Simulation summary

wurtzite AlN (P63mc), -1% uniaxial strain along [0001]; PET-OMAD-S (machine-learned potential); atomic volume: 10.4 Å³ per atom; vs measured: unstrained AlN (P63mc): volume 10.43 Å³/atom (diffraction)